Crystal	Symmetry	System	Method	Volume [Å³/atom]	measured
Y3Sc2In2N7	I4/mmm	-	DFT (r2SCAN)	13	-
Rb2NbBr2I4	#12	+0.5% uniaxial strain along [100]	DFT-PBEsol	37	-
AlMo5	#65	-1.5% biaxial strain in the (010) plane	DFT (r2SCAN)	15	-
BaPt2Si	#194	-	hybrid DFT (HSE06)	23	-
Y2TeO6	#121	-	DFT-PBEsol	14	Y2TeO6 (P212121): volume 13.08 Å³/atom (293 K, diffraction)
HfZr2Mg3	#139	-	DFT (r2SCAN)	21	-
TiMo5	#65	-	EAM (force field)	16	-
Ta5WRu4	#123	-	hybrid DFT (HSE06)	16	-
ScRhSn	#62	-	r2SCAN+SOC	19	-
Ta2Se5	#59	-1% biaxial strain in the (001) plane	HSE06+D3	33	-
Cr2B	I4/mcm	+1% biaxial strain in the (001) plane	MS-PBEl	9	unstrained Cr2B (I4/mcm): volume 9.67 Å³/atom (diffraction)
Sr2Zn4Ga3Sn	#115	-	PET-MAD-S 1.6 (machine-learned potential)	21	-